high-temperature GeS2, r2SCAN+rVV10 optimized structure by DD-r2SCANH with spin-orbit coupling -> calculated smallest direct gap 4.19 eV
LiIn (Fd-3m) by revPBE+D3 -> bulk modulus B_0 42 GPa [measured: bulk modulus = 39 GPa (NaTl type)]
CdSc2S4 (Fd-3m) by r2SCAN -> cohesive energy per atom 4.81 eV atom⁻¹
Ca3Al2Si3O12 (Ia-3d) by LDA -> bulk modulus B_0 177 GPa [measured: bulk modulus = 171.2 GPa (cubic garnet, ceramic, ultrasonic interferometry)]